DFT results

Within MS2, a neutral Ge vacancy (next to 1 Ge and 3 Si) in SiGe in P3m1, no. 156 (32-atom cell) (remark: doubtful) is found to have a total magnetization of the cell of 0.447 μB and a maximum local spin moment of 0.028 μB. Within MACE-MPA-0 (machine-learned potential), the (100) HfZrO4 surface in Pmmn, no. 59 (7.1 Å film) is found to have a surface energy γ of 0.87 J/m². Within rev-vdW-DF2, a (10-10) thin film of NbN (about 8 Å thick, with Ta for the outermost Nb) is found to have a work function of 4.22 eV. A neutral Zn vacancy in ZnCdSe2 in R3m, no. 160 (28-atom cell, from the pure elements) was studied in PBEsol, where its defect formation enthalpy ΔH_f equals 3.17 eV. Within PBE0@PBE, Mg2Zn2S3Te in Amm2, no. 38 is found to have a calculated VBM–CBM gap of 2.56 eV. As measured, RhAl (Pm-3m) has a formation enthalpy of -212.7 kJ/mol (powder, direct synthesis calorimetry). Within MACE-MPA-0 (machine-learned potential), B2 RhAl is found to have a formation energy per atom of -1.11 eV per atom. Within PBEsol, the (11-20) CoPtNi surface in P3m1, no. 156 (3.9 Å film) is found to have a surface energy γ of 2.44 J/m². In2GaAs2Sb in P3m1, no. 156 was studied in PBEsol, where its a-axis lattice constant equals 4.306 Å and its length of lattice vector c equals 10.61 Å.